Calculated properties

With PBEsol+SOC, we obtain for HfNb3 (space group Fm-3m, #225) a V/N of 18.2 Å³ per atom.

With PBEsol, we obtain for SnSi2 (space group I-4m2) a V/N of 24.4 Å³ per atom.

Calculations on W2Ti2S7Se (space group P3m1, #156) with r2SCAN+D3(BJ) yield a V/N of 18.8 Å³ per atom.

Calculations on Hf3Zn2In (space group P4/mmm, #123) with optB88-vdW yield a V/N of 19.3 Å³ per atom.

With PBEsol, we obtain for MoRh2 (space group Cmcm, #63) a V/N of 14.0 Å³ per atom.

With HSE06, we obtain for NiPt3Al8 (space group Pm-3m, #221) a V/N of 16.6 Å³ per atom.

With PBEsol, we obtain for Mg3Ge2CN6 (space group C2/m, #12) (remark: doubtful: it relaxed to a cell whose proportions differ from the given one's by over 8%) a V/N of 12.1 Å³ per atom.

Calculations on AgAlO2 (space group I-42d) with AM05 yield a V/N of 12.6 Å³ per atom. In the lab, AgAlO2 (P63/mmc) shows a volume of 11.09 Å³/atom (diffraction).

With PET-OMat-S (machine-learned potential), we obtain for TiV2MoO6 (space group R3, #146) ((11-20)-plane biaxial strain: +1.2%) a V/N of 11.4 Å³ per atom.

With HSE06, we obtain for TiCrRu2Ir4 (space group P4/mmm, #123) a V/N of 13.6 Å³ per atom.

Calculations on K2TlTaSe4 (space group I-42m) (-1.2% biaxial strain in the (001) plane) with r2SCAN+D3(BJ)+SOC yield a V/N of 30.3 Å³ per atom.

Calculations on NaIn2GaI4 (space group P2/m, #10) (+1.5% [001] uniaxial strain) with rev-vdW-DF2 yield a V/N of 38.7 Å³ per atom.

With PET-OMAD-S+D3(BJ) (machine-learned potential), we obtain for Na2TeBr4I2 (space group C2/m, #12) a V/N of 30.5 Å³ per atom.

Calculations on Ti2WAl (space group P4/mmm) with HSE06 yield a V/N of 16.0 Å³ per atom.

Calculations on TaWMo2N4 (space group Amm2) with r2SCAN yield a V/N of 10.3 Å³ per atom.

Calculations on VIrGe (space group F-43m, #216) with PBEsol yield a V/N of 16.0 Å³ per atom.

Calculations on La2AgAuIn2Ga4 (space group C2, #5) ((001)-plane biaxial strain: -0.8%) with HSE06 yield a V/N of 22.0 Å³ per atom.

Calculations on BaTe (space group Pm-3m, #221) with HSE06 yield a V/N of 37.7 Å³ per atom. In the lab, BaTe (Fm-3m) shows a volume of 42.62 Å³/atom (diffraction).

Calculations on TaRh5 (space group P-62m, #189) with HSE06 yield a V/N of 14.1 Å³ per atom.

Calculations on ordered In0.25Al0.75P (space group Amm2, #38) (pressurized to 1.5 GPa) with HSE06 yield a V/N of 21.3 Å³ per atom.

With MACE-MPA-0 (machine-learned potential), we obtain for PdPtAgGa (space group I4/mmm, #139) ((001)-plane biaxial strain: +2%) a V/N of 16.0 Å³ per atom.

Calculations on AgPN2 (space group I-42d, #122) (pressurized to 8 GPa) with PET-OMAD-S (machine-learned potential) yield a V/N of 10.5 Å³ per atom.

With PET-MAD-S 1.6 (machine-learned potential), we obtain for TaNb2V2 (space group Cmcm) a V/N of 16.4 Å³ per atom.

With PET-MAD-S 1.6 (machine-learned potential), we obtain for BaAg2TiF8 (space group P2/m, #10) ((100)-plane biaxial strain: +1.5%) a V/N of 16.1 Å³ per atom.

With PET-OMAD-S (machine-learned potential), we obtain for TiSiO4 (space group I-4m2, #119) a V/N of 20.6 Å³ per atom.

Calculations on Ag2HgGeS3Te (space group Cm) with LDA yield a V/N of 23.4 Å³ per atom.

With SevenNet-l3i5+D3(BJ) (machine-learned potential), we obtain for In7P5As2 (space group R3m, #160) a V/N of 26.4 Å³ per atom.

Calculations on ordered Sn1.5Si0.5C3 (space group R3m, #160) with PBEsol yield a V/N of 12.9 Å³ per atom.

With PBEsol, we obtain for ordered PbSi0.5Ge1.5 (space group Cm, #8) a V/N of 27.6 Å³ per atom.

Calculations on Ba2SbH (space group P4/nmm, #129) with WC yield a V/N of 31.0 Å³ per atom.

With r2SCAN, we obtain for BaMgTl2Cl6 (space group R-3) a V/N of 30.8 Å³ per atom.

Calculations on Li2AgAuS2 (space group C2/m, #12) with r2SCAN+D3(BJ)-ATM yield a V/N of 18.6 Å³ per atom.